Compound & Space group & System & Functional & Remark & Result & experiment \\
\hline
potassium triniobate & #63 & - & revPBE+D3 & - & formation energy from the elements -2.50 eV per atom & - \\
antimony telluroiodide & #12 & - & vdW-DF-cx & - & calculated E$_g$ 0.69 eV & SbTeI (phase not stated): optical gap = 1.25 eV (along c, light polarised E parallel to c) \\
V$_4$GaS$_8$ & #216 & - & r2SCAN+D3 & - & atomic volume 17.2 Å³ per atom & volume = 17.34 Å³/atom (diffraction) \\
Pd$_2$EuSi$_2$ & #139 & - & r2SCAN+rVV10 & - & atomic volume 17.6 Å³ per atom & - \\
InYBa$_2$Se$_5$ & #36 & - & RPBE & - & calculated minimum direct energy gap 1.32 eV & band gap = 2.31 eV (powder, diffuse reflectance) \\
AlSb & F-43m & - & optB86b-vdW & without LO-TO splitting & highest Γ-point phonon frequency 308 cm⁻¹ & highest zone-centre phonon = 319 cm⁻¹ (infrared reststrahlen reflectivity) \\
EuKGeS$_4$ & #4 & - & revPBE+D3 & without LO-TO splitting & highest Γ-point phonon frequency 406 cm⁻¹ & - \\
FeBaF$_4$ & #36 & - & HSEsol & - & calculated E$_g$ 3.80 eV & - \\
Sn$_3$HgCs$_2$S$_8$ & #19 & - & revPBE+D3 & - & formation energy from the elements -0.64 eV per atom & - \\
franklinite (zinc ferrite) & - & - & BLYP & - & bulk modulus B 144 GPa & bulk modulus = 166 GPa (normal spinel, powder) \\
bixbyite gadolinium oxide & - & - & DFT-HSE06 & - & calculated minimum direct energy gap 5.19 eV & Gd2O3 (C2/m): optical gap = 5.1 eV (roughly, at an unstated temperature, by electron energy-loss spectroscopy, on a thinned polycrystal) \\
spinel CdCr2Se4 & Fd-3m & - & BEEF-vdW & - & spin contribution to the Cr magnetic moment 2.97 μ_B & - \\
rock-salt YN & Fm-3m & - & r2SCAN0 & - & lattice constant a 4.882 Å & a = 4.877 Å (diffraction) \\
orthorhombic platinum silicide & #62 & - & AM05 & - & lattice constant a 5.571 Å; b-axis length 3.591 Å; c 5.910 Å & a = 5.93 Å (oP8, on the paper's own axes) \\
zinc selenite & #61 & - & DFT-HSE06 & - & calculated E$_g$ 5.76 eV & - \\
SbSBr & Pnma & - & vdW-DF-cx & - & calculated minimum direct energy gap 1.77 eV & band gap = 2.22 eV (SbSI type) \\
Mg$_7$Si$_4$O$_{16}$H$_2$ & #5 & - & DFT-HSE06 & - & calculated minimum direct energy gap 6.43 eV & - \\
spinel cadmium chromium sulfide & #227 & - & r2SCAN0 & - & lattice constant a 10.272 Å & a = 10.19 Å (spinel) \\
layered perovskite Sr2RuO4 & I4/mmm & - & optB88-vdW & - & formation energy from the elements -2.40 eV per atom & - \\
nickel orthosilicate & #227 & - & DFT (LDA) & - & G (polycrystalline average) 95.3 GPa; tensile modulus (isotropic) 253 GPa; ν$_{iso}$ 0.327; stiffness matrix element C11 389 GPa; stiffness matrix element C12 171 GPa; stiffness matrix element C13 171 GPa & shear modulus = 106 GPa (spinel, single crystal, 298 K), C11 = 366 GPa (single crystal, 293 K, Brillouin spectroscopy), C12 = 155 GPa (single crystal, 293 K, Brillouin spectroscopy); Ni2SiO4 (olivine, Pnma): Poisson's ratio = 0.29 (single crystal, 298 K, Hill average of single-crystal constants, Brillouin scattering) \\
Li2GeO3 & Cmc21 & - & revPBE+D3 & - & bulk modulus B 75 GPa & - \\
KPb2Cl5 & P21/c & - & optB88-vdW & it relaxed far from the starting structure; without LO-TO splitting & highest Γ-point phonon frequency 214 cm⁻¹ & - \\
cubic strontium fluoride & #225 & at the r²SCAN equilibrium geometry & r2SCAN0 & - & calculated minimum direct energy gap 10.25 eV & - \\
iron oxychloride & #59 & - & PBE+U & from a calculation that gave no moduli & stiffness matrix element C11 120 GPa; stiffness matrix element C12 40.6 GPa; stiffness matrix element C13 1.1 GPa; stiffness matrix element C33 2.7 GPa; stiffness matrix element C44 0.4 GPa; stiffness matrix element C66 45.1 GPa & - \\